DFT results

Formula	Symmetry	Case	Functional	Remark	Result	expt.
orthorhombic Cd4 Se1 Te3	Pmm2, orthorhombic	-4.5% biaxial strain in the (100) plane	DFT (r2SCAN)	-	mh* (harmonic average over directions) 0.234 m_0; mean biaxial stress (tension positive) -2.954 GPa	-
T-La2CuO4	I4/mmm	+2.4% biaxial strain in the (110) plane	DFT (PBEsol)	-	out-of-plane strain normal to (110) -2.311 %	-
tetragonal Sc1 Si1 Y1	I4/mmm, tetragonal	-	DFT-LDA	-	DOS within ~0.2 eV of EF 1.291 states/eV per atom	-
Ge1 S4 Sb2	-	two-dimensional (2D) nanosheet, +1% biaxial strain in its plane	DFT (PBEsol)	-	average nearest-neighbor distance ⟨dNN⟩ 2.640 Å; separation of the outermost nuclei along the surface normal 9.703 Å; minimum first-shell distance around Sb 2.644 Å; maximum first-shell bond length around antimony 2.866 Å	-
orthorhombic Ge1 Si3 Sn4	Pmm2, orthorhombic	+2.4% biaxial strain in the (010) plane, other dimensions held	PET-OMat-S (machine-learned potential)	-	strain energy per atom 11.46 meV per atom; mean biaxial stress (tension positive) 2.586 GPa	-
hexagonal tungsten dinitride (WN2)	P-6m2, hexagonal	-	DFT (r2SCAN)	-	static relative permittivity 13	-
zinc-blende SiSn	-	-	RPBE	-	computed minimum vertical band gap 0.284 eV	-
GeSO3	P21/m	-	WC	doubtful: it includes the strain energy of another functional's geometry	E_form -1.1 eV atom⁻¹	-
rhombohedral Al4 In1 N5	R-3m, rhombohedral	-0.75% biaxial strain in the (0001) plane	AM05	-	mh* (harmonic average over directions) 0.682 m_0; strain energy per atom 1.918 meV per atom; mean biaxial stress (tension positive) -4.661 GPa	-
monoclinic Al1 Ga1 In4 P6	Cm, monoclinic	-	DFT (PBEsol)	-	a-axis length 17.70 Å; b 4.052 Å; c 8.103 Å; density 4.356 g/cm³; average nearest-neighbor distance ⟨dNN⟩ 2.459 Å; lattice parameter β (conventional cell) 103.2 deg	-
chalcopyrite MgSnAs2	-	-	MACE-MPA-0 (machine-learned potential)	-	V/N 28 Å³ per atom	-
CaPbZr2O6	Pmm2	-	DFT (r2SCAN)	-	E_form -3.1 eV atom⁻¹	-
Ge1 Sb2 Se1 Te3	-	two-dimensional (2D) nanosheet, -1.2% biaxial strain in its plane	RPBE	-	electron band mass 0.11 m_0	-
orthorhombic Mo1 O12 W3	Pmm2, orthorhombic	-3% uniaxial strain along [010]	SevenNet-0 (machine-learned potential)	-	V/N 14 Å³ per atom	-
orthorhombic lithium metasilicate (Li2SiO3)	Cmc2_1, orthorhombic	-3.6% biaxial strain in the (001) plane, other dimensions held	DFT-LDA	-	mh* (harmonic average over directions) 2.509 m_0	-
monoclinic Mo1 Nb2 W2	Cm, monoclinic	-1.5% biaxial strain in the (001) plane	DFT (PBEsol)	-	V/N 16 Å³ per atom	-
monoclinic Ag3 Bi2 In3	Pm, monoclinic	-	DFT (r2SCAN)	-	V/N 25 Å³ per atom	-
GeInGaSe4	I-4m2	-	PET-OMat-S (machine-learned potential)	without LO-TO splitting	highest Γ-point phonon frequency 210 1/cm	-
orthorhombic zirconium germanate (ZrGeO4)	P2_12_12, orthorhombic	-	DFT (PBE)	-	mh* (harmonic average over directions) 1.734 m_0	-
orthorhombic Co3 Ni1 Si8	Cmmm, orthorhombic	at 16 GPa	PET-MAD-S 1.6 (machine-learned potential)	-	V/N 12 Å³ per atom	-
cubic Ge1 Ru1	Pm-3m, cubic	on the lattice of RuSi	MACE-MPA-0 (machine-learned potential)	-	bulk elastic modulus 376 GPa	-
monoclinic As1 Ga2 In2 P1 Sb2	Pm, monoclinic	-	PET-OMat-S+D3(BJ) (machine-learned potential)	-	V/N 28 Å³ per atom	-
Pb2FeHgO4	P4/mmm	-	DFT (PBEsol)	-	computed VBM–CBM gap 0.0 eV	-
cubic Ba1 In6 Sr1	Fm-3m, cubic	-	DFT (r2SCAN)	doubtful	DOS within ~0.2 eV of EF 0.510 states/eV per atom	-
Mo1 O6 W1	-	two-dimensional (2D) nanosheet, -2% biaxial strain in its plane	hybrid DFT (HSE06)	-	computed minimum vertical band gap 3.167 eV	-
SiO2	P6322	+2.4% biaxial strain in the (0001) plane	SevenNet-0+D3(BJ) (machine-learned potential)	without LO-TO splitting	highest Γ-point phonon frequency 1229 1/cm	unstrained SiO2 (P42/mnm): highest zone-centre phonon 966.2 cm⁻¹ (Raman)
monoclinic Mg5 S6 Zn1	C2/m, monoclinic	+1% uniaxial strain along [100]	WC	-	V/N 18 Å³ per atom	-
trigonal Al3 As1 P2	P3m1, trigonal	+0.75% biaxial strain in the (10-10) plane	DFT (PBEsol)	-	lowest zone-centre optic mode frequency (negative when imaginary) 75.09 1/cm	-
orthorhombic N8 Sn3 Zr3	Imm2, orthorhombic	-	DFT (PBE)	without LO-TO splitting	highest Γ-point phonon frequency 744 1/cm	-
LaLuO3	Pnma	+1.6% biaxial strain in the (010) plane	DFT (PBEsol)	-	V/N 15 Å³ per atom	-
cubic P4 Sc1 Y3	Pm-3m, cubic	-	DFT (r2SCAN)	-	computed VBM–CBM gap 0.0 eV	-
AlAsO4	P3121	-	DFT (PBE)	-	V/N 15 Å³ per atom	volume 13.66 Å³/atom (diffraction)